{"compound": "LiMg2Ag", "space_group": "Fm-3m", "system": "(110) surface, 4.7 Å film", "method": "r²SCAN+rVV10", "near-Fermi-level density of states (DOS, window half-width ≈ 0.2 eV) [states/eV per atom]": 0.548}
{"compound": "ZnLi", "system": "(111) film, ~14 Å thick, outermost Zn replaced by Cd", "method": "GGA-PBE", "near-Fermi-level density of states (DOS, window half-width ≈ 0.2 eV) [states/eV per atom]": 0.412}
{"compound": "monoclinic TiGeSi", "space_group": "C2/c, No. 15", "system": "(010) face, film thickness 16.7 Å", "method": "DFT-LDA", "near-Fermi-level density of states (DOS, window half-width ≈ 0.2 eV) [states/eV per atom]": 0.483}
{"compound": "fcc aluminium", "system": "(110) face, film thickness 4.3 Å", "method": "PBEsol+D3(BJ)", "remark": "doubtful", "near-Fermi-level density of states (DOS, window half-width ≈ 0.2 eV) [states/eV per atom]": 0.470}
{"compound": "orthorhombic Co2Fe2Mn", "space_group": "Imm2, No. 44", "system": "(010) face, film thickness 5.2 Å", "method": "GGA-PBEsol", "remark": "doubtful", "near-Fermi-level density of states (DOS, window half-width ≈ 0.2 eV) [states/eV per atom]": 1.488, "spin polarisation near the Fermi level [%]": -34.14, "maximum atom-resolved spin moment [μ_B]": 2.993}
{"compound": "Mo4STe7", "space_group": "Pm", "system": "sheet, 2 layers", "method": "optB86b-vdW", "near-Fermi-level density of states (DOS, window half-width ≈ 0.2 eV) [states/eV per atom]": 0.327}
{"compound": "orthorhombic IrAgCo", "space_group": "Imm2, No. 44", "system": "(100) face, film thickness 5.4 Å", "method": "GGA-PBEsol", "near-Fermi-level density of states (DOS, window half-width ≈ 0.2 eV) [states/eV per atom]": 1.200, "maximum atom-resolved spin moment [μ_B]": 2.039}
{"compound": "monoclinic Sn2SSe2Te", "space_group": "Pm, No. 6", "system": "sheet, 2-layer-thick film", "method": "rev-vdW-DF2", "near-Fermi-level density of states (DOS, window half-width ≈ 0.2 eV) [states/eV per atom]": 0.170}
{"compound": "cubic GaPtLi2", "space_group": "F-43m, No. 216", "system": "(110) face, film thickness 4.2 Å", "method": "GGA-PBEsol", "near-Fermi-level density of states (DOS, window half-width ≈ 0.2 eV) [states/eV per atom]": 0.334}
{"compound": "tetragonal tungsten silicide", "space_group": "I4/mmm, No. 139", "method": "GGA-PBE", "near-Fermi-level density of states (DOS, window half-width ≈ 0.2 eV) [states/eV per atom]": 0.084}
{"compound": "tetragonal Cu2LaGe2", "space_group": "I4/mmm, No. 139", "system": "(100) face, film thickness 6.4 Å", "method": "r²SCAN+rVV10", "near-Fermi-level density of states (DOS, window half-width ≈ 0.2 eV) [states/eV per atom]": 0.514}
{"compound": "orthorhombic iridium monosilicide", "system": "(100) face, film thickness 8.3 Å", "method": "GGA-PBE", "near-Fermi-level density of states (DOS, window half-width ≈ 0.2 eV) [states/eV per atom]": 0.610}
{"compound": "monoclinic ordered W0.5Mo0.5Si2", "space_group": "C2/m, No. 12", "system": "(100) face, film thickness 7.8 Å", "method": "GGA-PBEsol", "near-Fermi-level density of states (DOS, window half-width ≈ 0.2 eV) [states/eV per atom]": 0.561}
{"compound": "hexagonal AgAu", "space_group": "P-6m2, No. 187", "system": "(11-20) face, film thickness 7.3 Å", "method": "GGA-PBE", "remark": "doubtful", "near-Fermi-level density of states (DOS, window half-width ≈ 0.2 eV) [states/eV per atom]": 0.351}
{"compound": "hexagonal ordered Ta0.5Nb0.5C", "space_group": "P-6m2, No. 187", "system": "(11-20) face, film thickness 5.6 Å", "method": "revPBE", "near-Fermi-level density of states (DOS, window half-width ≈ 0.2 eV) [states/eV per atom]": 0.268}
{"compound": "orthorhombic Cu2Ti", "space_group": "Cmcm, No. 63", "system": "(001) face, film thickness 4.4 Å", "method": "DFT-LDA", "remark": "doubtful: this method may have relaxed the cell to another structure than the given one", "near-Fermi-level density of states (DOS, window half-width ≈ 0.2 eV) [states/eV per atom]": 0.874}
{"compound": "orthorhombic WCoP", "space_group": "Pnma, No. 62", "system": "(001) face, film thickness 10.0 Å", "method": "r²SCAN+rVV10", "near-Fermi-level density of states (DOS, window half-width ≈ 0.2 eV) [states/eV per atom]": 0.571}
{"compound": "cubic Nb (columbium)", "space_group": "Im-3m, No. 229", "system": "(110) face, film thickness 11.7 Å", "method": "GGA-PBE", "near-Fermi-level density of states (DOS, window half-width ≈ 0.2 eV) [states/eV per atom]": 1.428}
{"compound": "C54 TiGe2", "space_group": "Fddd", "system": "(010) surface, 8.5 Å film", "method": "GGA-PBEsol", "near-Fermi-level density of states (DOS, window half-width ≈ 0.2 eV) [states/eV per atom]": 0.546}
{"compound": "L12 FePd3", "space_group": "Pm-3m, No. 221", "method": "r²SCAN", "near-Fermi-level density of states (DOS, window half-width ≈ 0.2 eV) [states/eV per atom]": 0.608, "mean carrier speed at the Fermi energy [10⁵ m/s]": 3.934, "spin polarisation near the Fermi level [%]": -47.99, "maximum atom-resolved spin moment [μ_B]": 3.480, "experiment": "ordered moment = 2.73 μB (ordered AuCu3 type, for Fe)"}
{"compound": "hcp Mn", "space_group": "P63/mmc", "system": "(0001) surface, 12.0 Å film", "method": "r²SCAN", "remark": "doubtful", "near-Fermi-level density of states (DOS, window half-width ≈ 0.2 eV) [states/eV per atom]": 1.036}
{"compound": "tetragonal NiCo2Si6", "space_group": "I4/mmm, No. 139", "system": "(100) face, film thickness 5.7 Å", "method": "GGA-PBEsol", "near-Fermi-level density of states (DOS, window half-width ≈ 0.2 eV) [states/eV per atom]": 0.525}
{"compound": "WC-type tungsten mononitride", "system": "(11-20) face, film thickness 8.5 Å", "method": "GGA-PBEsol", "near-Fermi-level density of states (DOS, window half-width ≈ 0.2 eV) [states/eV per atom]": 0.536}
{"compound": "tetragonal Pt3Te2", "space_group": "I4/mmm, No. 139", "method": "PW91", "near-Fermi-level density of states (DOS, window half-width ≈ 0.2 eV) [states/eV per atom]": 0.410}